First-principles data

Formula & Space group & System & experiment & Method & Remark & Result \\
\hline
Hf$_2$CoSn & P2$_1$/m & (100)-oriented surface, slab thickness = 16.3 Å & - & r2SCAN & - & average nearest-neighbor distance 2.592 angstrom; vertical distance between the film's topmost and bottommost nuclei 15.38 angstrom; closest atom–atom distance 2.517 angstrom \\
Pb$_4$STe$_3$ & C2/m & - & - & r2SCAN & - & average volume per atom 33 Å3/atom \\
HgS & P4$_2$/mnm & (001)-oriented surface, slab thickness = 12.5 Å & - & r2SCAN & - & average nearest-neighbor distance 2.447 angstrom; vertical distance between the film's topmost and bottommost nuclei 10.94 angstrom; closest atom–atom distance 2.405 angstrom \\
Ba$_2$CaYTe$_4$ & P2/m & neutral $\mathrm{v_{Te}}$ (next to 3 Ba, 2 Ca and 1 Y), periodic cell with 32 atoms & - & r2SCAN & - & DOS near E$_F$ (about ±0.4 eV) 0.369 states/eV per atom \\
NiPdSi$_2$ & P4mm & - & - & HSE06 & - & calculated E$_{gap}$ 0.0 eV \\
SrMoNiP$_2$ & I$\bar{4}$m2 & neutral $\mathrm{v_{Ni}}$, 25-atom supercell, elemental reference states & - & r2SCAN & - & E$_{form}$ 1.5 eV \\
Ru$_5$Ir$_2$Ni$_3$ & P3m1 & - & - & PBEsol & - & a-axis lattice constant 2.674 angstrom; lattice parameter c 20.64 angstrom \\
Pd$_2$B & Pnnm & (010)-oriented surface, slab thickness = 10.2 Å & - & optB88-vdW & - & E$_{vac}$ − E$_F$ 4.6 eV \\
CoV & P63/mmc & (10-10) surface, 8.1 Å film & - & r2SCAN & doubtful & net magnetization 0.7 Bohr magnetons per atom \\
NiAgAl3 & P3m1 & - & - & v2-sregTM & - & DOS near E$_F$ (about ±0.4 eV) 0.223 states/eV per atom \\
Ta3WMo & C2/m & (010) surface, 4.5 Å film & - & vdW-DF2 & - & DOS near E$_F$ (about ±0.2 eV) 1.298 states/eV per atom \\
AgIn$_5$Se$_8$ & P$\bar{4}$2m & - & band gap = 1.1 eV (polycrystal, UV-vis absorption edge) & GW (G0W0 from PBEsol) & - & calculated E$_{gap}$ 0.9 eV \\